Relaxed structures from a DFT study of 2H-WSe2 (P63/mmc) with V on 12.5% of the W sites (2.0×10²¹ cm⁻³); bulk layered crystal, periodic array of neutral dopants, at the undoped r2SCAN+rVV10 lattice

They can include metastable forms, forms that only their symmetry keeps from distorting, and reference structures, such as a clean host or a free molecule. Many lattices were held, and may come from another functional.

A doped cell (VW7Se16, net moment 0.6 μB), relaxed in r2SCAN+rVV10 on the undoped crystal's lattice:
{"group": "P-6m2", "cell": {"a": 6.6, "c": 13.151}, "sites": [["Se", "2g", 0, 0, 0.1269], ["Se", "2h", "1/3", "2/3", 0.3731], ["Se", "6n", 0.0056, 0.5028, 0.1243], ["Se", "6n", 0.3335, 0.1667, 0.373], ["V", "1c", "1/3", "2/3", 0], ["W", "1b", 0, 0, 0.5], ["W", "3j", 0.3329, 0.1664, 0], ["W", "3k", 0, 0.5, 0.5]]}
